{"compound": "indium gallium aluminum nitride InGaAl2N4", "space_group": "Pm", "system": "neutral antisite Ga on the Al sublattice (GaAl) (site 1 of 2), 32 atoms per supercell", "method": "PBEsol", "calculated width of the largest electronic gap close to EF [eV]": 1.740, "calculated HOMO-LUMO energy gap ΔEHL [eV]": 1.740}
{"compound": "tetragonal BiOI", "space_group": "P4/nmm", "system": "two-dimensional (2D) nanosheet, 1 ML", "method": "PBE+D3(BJ)", "cleavage energy Ecl [J/m²]": 0.31}
{"compound": "Ruddlesden–Popper KLaTiO4", "system": "(1 0 0)-oriented surface, 3.8 Å thick film", "method": "HSE06", "calculated direct gap Eg,dir [eV]": 5.054, "measured": "bulk KLaTiO4 (P4/nmm): band gap = 4.09 eV (powder)"}
{"compound": "SnSiGe2", "space_group": "C2/m", "system": "(001) surface, 14.2 Å film, hydrogen-capped", "method": "LDA", "electron affinity χ [eV]": 4.25}